Calculated properties

1. β-zirconium molybdate, +3% biaxial strain in the (010) plane, other dimensions held: PET-OMat-S (machine-learned potential) E_strained − E_unstrained 17.75 meV per atom, average of the two in-plane principal stresses (tension taken as positive) 6.593 GPa
2. Pb2GeSn (Pmm2): GGA-PBE mean atomic volume 37 Å³ per atom
3. ordered W0.5Mo0.5 (#65), +2.4% biaxial strain in the (100) plane: DFT-LDA density of states within about 0.2 eV of the Fermi energy 0.564 states/eV per atom, Fermi-surface average of v_F 7.542 10⁵ m/s, E_strained − E_unstrained 29.25 meV per atom, average of the two in-plane principal stresses (tension taken as positive) 12.99 GPa
4. ordered Cs0.5Rb0.5F (#123): SevenNet-l3i5+D3(BJ) (machine-learned potential) mean atomic volume 22 Å³ per atom
5. ordered AlP0.4As0.6 (#160): RPBE mean atomic volume 23 Å³ per atom
6. RuTiCa2O6 (#25): GGA-PBEsol density of states within about 0.2 eV of the Fermi energy 0.331 states/eV per atom
7. BAl3P2As2 (#156): PET-OMAD-S (machine-learned potential) arithmetic mean of the Voigt and Reuss shear moduli 43.95 GPa, Hill-averaged Young's modulus 112.4 GPa, C11 140.2 GPa, C12 56.08 GPa, C13 45.29 GPa, C33 191.2 GPa
8. Zn8Eu2Ca (#71): PBE+U largest on-site spin moment 6.750 Bohr magnetons
9. InAlS3 (Cm): PBE+D3(BJ) conduction-band effective mass 0.41 m0
10. AlGaAsSb (#160), +1.5% biaxial strain in the (0001) plane: HSE06@PBE calculated energy gap 0.9 eV
11. ZnPbSeTe (#160): DFT-LDA (remark: doubtful: the gap is so narrow that the bands may be inverted) conduction-band effective mass 0.37 m0
12. CsS2 (#139): GGA-PBEsol density ρ 3.295 g cm⁻³, average nearest-neighbor distance 2.421 Å, length of lattice vector a 4.818 Å, c 8.556 Å, d_avg (S site to first-shell neighbours) 1.989 Å
13. La2O3 (Pbcn): PBE+D3(BJ) (remark: doubtful: it includes the strain energy of another functional's geometry) relative total energy (Ia-3 phase taken as zero) 50.35 meV per atom
14. TiGeSi2O8 (#71), +2% biaxial strain in the (100) plane, other dimensions held: r2SCAN meta-GGA (remark: doubtful) E_strained − E_unstrained 11.14 meV per atom
15. Ti2NbHfSi4 (#25), at 12 GPa: PET-MAD-S 1.6 (machine-learned potential) mean atomic volume 15 Å³ per atom
16. GaSe, sheet: RPBE+D3+SOC CBM depth below vacuum 3.5 eV
17. InAlO3 (#161), -4.5% uniaxial strain along [11-20], other dimensions held: DFT-LDA average nearest-neighbor distance 1.880 Å, smallest first-neighbour distance of oxygen 1.824 Å, longest center-to-vertex distance in the O coordination polyhedron 2.273 Å
18. zinc-blende ZnSe (#216), +2.4% uniaxial strain along [110]: GGA-PBE conduction-band effective mass 0.09 m0; vs measured: unstrained ZnSe (F-43m): electron mass 0.13 m_e
19. Fe5Pd2PtNi2 (P4mm): PET-OMat-S (machine-learned potential) C44 125.0 GPa, polycrystalline Poisson's ratio ν (Hill average) 0.233, longitudinal wave velocity of the polycrystalline aggregate 5.106 km/s, transverse sound velocity v_t of the polycrystalline aggregate 3.014 km/s, Debye temperature Θ_D from the average sound velocity 427.7 K
20. BaZrO3 (I4/mcm), -0.5% uniaxial strain along [001]: GGA-PBEsol conduction-band effective mass 0.50 m0
21. CuInP2Se6 (CIPSe) (#163), +1.5% biaxial strain in the (0001) plane, other dimensions held: PBE+D3(BJ) average nearest-neighbor distance 2.325 Å, smallest first-neighbour distance of selenium 2.221 Å, longest center-to-vertex distance in the Se coordination polyhedron 2.221 Å
22. Mg2Cd2Se3Te (Pmm2): GGA-PBEsol conduction-band effective mass 0.11 m0
23. Mn11ReY (#44): GGA-PBE mean atomic volume 13 Å³ per atom
24. TaVSe5 (Pm): PET-MAD-S 1.6 (machine-learned potential) mean atomic volume 31 Å³ per atom